Simulation summary

| Compound | Space group | Theory | Result | experiment |
|---|---|---|---|---|
| V2Ni6Ir | C2/m | r²SCAN | density of states at the Fermi level with spin-orbit coupling 0.96 per eV per atom; E_coh (SOC) 5.00 eV/atom | - |
| TmMn2Ge2 | I4/mmm | r²SCAN | ΔEf -0.55 eV/atom | - |
| Gd2Pt | Pnma | r²SCAN | mean atomic volume 25.7 Å³/atom | volume 25.52 Å³/atom (diffraction) |
| Y3ZrIr8 | R3m | r²SCAN | ε2^inter(0.5 eV) 85; ε2^inter(0.75 eV) 75; ε2^inter(1 eV) 62; ε2^inter(1.25 eV) 45; ε2^inter(1.5 eV) 36; ε2^inter(2 eV) 41 | - |
| Mn3FeN3 | P63/mmc | r²SCAN | electric field gradient Vzz at Mn -5.03 ×10²¹ V/m²; (Vxx − Vyy)/Vzz at the Mn site 0.84; Mn quadrupolar coupling constant CQ (absolute value) 40.2 MHz; frequency of the uppermost Mn NQR line 10.9 MHz; electric field gradient Vzz at Fe 5.53 ×10²¹ V/m²; (Vxx − Vyy)/Vzz at the Fe site 0.00 | - |
| CuNiMn4Se8 | F-43m | r²SCAN | total magnetic moment per atom 0.93 μ_B/atom | - |
| CaZr4Pd5 | P4/mmm | r²SCAN | ε2^inter(0.5 eV) 103; ε2^inter(0.75 eV) 66; ε2^inter(1 eV) 38; ε2^inter(1.25 eV) 21; ε2^inter(1.5 eV) 15; ε2^inter(2 eV) 9.0 | - |
| SrZrPd2Sb2 | P-3m1 | r²SCAN | density of states at the Fermi level with spin-orbit coupling 0.48 per eV per atom | - |
| Gd3MoO7 | Pnma | HSE06 | max. abs. magnetic moment per Gd atom (within atomic spheres) 6.88 μ_B; max. abs. magnetic moment per Mo atom (within atomic spheres) 0.50 μ_B | - |
| ScMgGa4 | Immm | r²SCAN | modulus of elasticity in shear 45.9 GPa; Young modulus 114 GPa; transverse contraction ratio 0.24; ρ 5.45 g/cc; bulk modulus of elasticity 72.5 GPa; universal anisotropy index A^U 0.20 | - |
| Tl3YbSe3 | P21/m | r2SCAN+rVV10 | avg. Bader vol. (Tl) 34.7 Å³; avg. Bader vol. (Yb) 15.4 Å³; avg. Bader vol. (Se) 31.7 Å³ | - |
| Ca3FeRhO6 | R-3c | HSE06 | calculated direct gap Eg^dir 2.84 eV | - |